Computed values

Crystal & Symmetry & System & Theory & Remark & Result & experimental value \\
\hline
green phase BaGd2CuO5 & - & - & r2SCAN+U & - & volume 14 Å³ per atom & volume 14.16 Å³/atom (diffraction) \\
tetragonal Ni4FeS4 (nickel iron sulfide) & I-42m, No. 121 & - & DFT (r2SCAN) & - & shear modulus 40.6 GPa; Young's modulus 106 GPa; Poisson ratio 0.31; density 5.17 g/cm³; hydrostatic bulk modulus 94.4 GPa; universal anisotropy index 0.18 & - \\
orthorhombic SnTaV2O8 (tin tantalum vanadium oxide) & Cmmm, No. 65 & 119Sn Mössbauer spectroscopy & DFT (r2SCAN) & - & isomer shift against CaSnO3 or SnO2 (Sn) 0.16 mm/s; quadrupole splitting (Sn) 0.85 mm/s; field gradient Vzz (Sn) -9.38 ×10²¹ V/m²; field gradient's asymmetry (Sn) 0.79 & - \\
tetragonal intermetallic SrCa2YPt & P4/mmm, No. 123 & - & DFT (r2SCAN) & - & mean Bader basin volume (Sr) 35.3 Å³; mean Bader basin volume (Ca) 19.6 Å³; mean Bader basin volume (Y) 44.9 Å³; mean Bader basin volume (Pt) 62.3 Å³ & - \\
trigonal Y2Pt6B (yttrium platinum boride) & P-3m1, No. 164 & - & DFT (r2SCAN) & - & colour CIELAB (L*) 76; colour CIELAB (a*) 3; colour CIELAB (b*) -3; colour CIELAB (C*) 4 & - \\
cubic BaHfF6 (barium hafnium fluoride) & Fm-3m, No. 225 & - & DFT (r2SCAN) & - & electron density of states mass 0.67 m_e; effective density of conduction states at 300 K 1.4e+19 per cm³; distance to the next conduction band 0.56 eV; hole mass 14 m_e; hole density of states mass 36 m_e; effective density of valence states at 300 K 5.3e+21 per cm³ & - \\
monoclinic Ca2CoNbO6 (calcium cobalt niobium oxide) & P2_1/c, No. 14 & - & r2SCAN+U & - & electrons per atom (filled shells, Co 3d) 7.1; band centre from the valence band top (filled shells, Co 3d) -2.13 eV; electrons per atom (filled shells, Nb 4d) 2.6; band centre from the valence band top (filled shells, Nb 4d) -3.96 eV; electrons per atom (filled shells, O 2p) 5.1; band centre from the valence band top (filled shells, O 2p) -2.50 eV & - \\
monoclinic PdRhTe4 (palladium rhodium telluride) & P2/m, No. 10 & - & r2SCAN+rVV10 & - & resistivity times mean free path along worst axis 30.4 ×10⁻¹⁶ Ω m² & - \\
trigonal CsCaDyBr6 (cesium calcium dysprosium bromide) & P-31c, No. 163 & - & hybrid DFT (HSE06) & 4f levels left out & calculated band gap 6.0 eV & - \\
tetragonal intermetallic TiPd14In & P4/mmm, No. 123 & - & DFT (r2SCAN) & - & resistivity times mean free path along worst axis 13.7 ×10⁻¹⁶ Ω m² & - \\
cubic intermetallic SrPd4In & F-43m, No. 216 & - & DFT (r2SCAN) & - & states at the Fermi level 0.44 per eV per atom & - \\
tetragonal Co2MoSi (cobalt molybdenum silicide) & P4/mmm, No. 123 & - & DFT (r2SCAN) & - & field gradient Vzz (Co) -0.55 ×10²¹ V/m²; field gradient's asymmetry (Co) 0.00; quadrupole coupling size (Co) 5.60 MHz; highest NQR line (Co) 1.20 MHz; field gradient Vzz (Mo) 0.24 ×10²¹ V/m²; field gradient's asymmetry (Mo) 0.00 & - \\